DFT results

SiBr4 (space group P21/c), +0.75% uniaxial strain along [001]
functional: PET-MAD-S 1.6+D3(BJ) (machine-learned potential)
volume: 33.3 Å³/atom
observed: unstrained SiBr4 (P21/c): volume = 33.91 Å³/atom (147 K, diffraction)

cubic Al4CdO8Zn (space group F-43m)
functional: MACE-MPA-0 (machine-learned potential)
bulk modulus: 175 GPa

monoclinic HfO4Ti (space group Pc), +1% uniaxial strain along [100]
functional: PBE
volume: 11.1 Å³/atom

tetragonal C3GeSi2 (space group I-4m2)
functional: PET-OMat-S (machine-learned potential)
bulk modulus: 192 GPa